Calculated properties

Q: What does PET-MAD-S 1.6 (machine-learned potential) give for NaCuC$_{2}$ in P4/mmm (remark: without LO-TO splitting)?
A: The top optical phonon is 1960 cm-1.

Task: estimate the r²SCAN result for cristobalite-type GeO$_{2}$ in P4$_{1}$2$_{1}$2 (+3% biaxial strain parallel to (110)) (remark: without LO-TO splitting).
Answer: top optical phonon 955 cm-1
In experiments on unstrained GeO2 (rutile-type, P42/mnm), the highest zone-centre phonon is 873 cm⁻¹ (300 K, micro-Raman spectroscopy).

Task: estimate the rVV10 result for NbSe$_{2}$Br$_{2}$ in C2/m (remark: without LO-TO splitting).
Answer: top optical phonon 321 cm-1

Q: What does GGA-PBEsol give for ZrWGe$_{2}$Si$_{2}$ in C2/m (remark: without LO-TO splitting)?
A: The top optical phonon is 317 cm-1.